Calculated properties

Task: estimate the r²SCAN+rVV10 result for Sn$_2$SeS (Pmc2$_1$).
Answer: shear modulus G 21 GPa and Young's modulus (Y) 51 GPa

Task: estimate the r²SCAN result for NbPd$_5$Ag$_2$ (I4/mmm).
Answer: shear modulus G 60 GPa and Young's modulus (Y) 160 GPa

Q: What does r²SCAN+U give for ZnMnTeO$_6$ (P4$_2$nm)?
A: The shear modulus G is 100 GPa and the Young's modulus (Y) is 257 GPa.

Task: estimate the r²SCAN result for zinc-blende BeSe (F-43m).
Answer: shear modulus G 57 GPa and Young's modulus (Y) 138 GPa

Q: What does r²SCAN give for Y$_3$Ir$_3$Zn (Cmcm)?
A: The shear modulus G is 36 GPa and the Young's modulus (Y) is 99 GPa.

Task: estimate the r²SCAN+rVV10 result for KMgBi (P4/nmm).
Answer: shear modulus G 15 GPa and Young's modulus (Y) 37 GPa

Q: What does r²SCAN give for Hf7SiO16 (P1)?
A: The shear modulus G is 73 GPa and the Young's modulus (Y) is 191 GPa.

Task: estimate the r²SCAN result for cubic niobium mononitride.
Answer: shear modulus G 131 GPa and Young's modulus (Y) 347 GPa
When it is measured, the shear modulus is 165 GPa (Voigt average of elastic constants measured by neutron scattering) and the Young's modulus is 400 GPa (sound velocity).

Q: What does r²SCAN give for Cr2SiO5 (I41/amd)?
A: The shear modulus G is 114 GPa and the Young's modulus (Y) is 289 GPa.

Q: What does r²SCAN+rVV10 give for GdTe$_3$ (gadolinium tritelluride) (Cmcm)?
A: The shear modulus G is 25 GPa and the Young's modulus (Y) is 64 GPa.

Q: What does GGA-PBEsol give for Ir$_3$Si (I4/mcm)?
A: The shear modulus G is 128 GPa and the Young's modulus (Y) is 341 GPa.

Q: What does r²SCAN give for SrZnAsF (P4/nmm)?
A: The shear modulus G is 34 GPa and the Young's modulus (Y) is 87 GPa.

Task: estimate the r²SCAN+rVV10 result for Y$_3$NiSn$_3$ (C2/m).
Answer: shear modulus G 43 GPa and Young's modulus (Y) 111 GPa

Task: estimate the r²SCAN result for TmRh3C (Pm-3m, #221).
Answer: shear modulus G 88 GPa and Young's modulus (Y) 233 GPa

Task: estimate the r²SCAN result for La$_3$Si$_4$ (Immm).
Answer: shear modulus G 49 GPa and Young's modulus (Y) 121 GPa

Q: What does r²SCAN+rVV10 give for MgSn$_2$Sb$_2$ (Cmc2$_1$)?
A: The shear modulus G is 15 GPa and the Young's modulus (Y) is 39 GPa.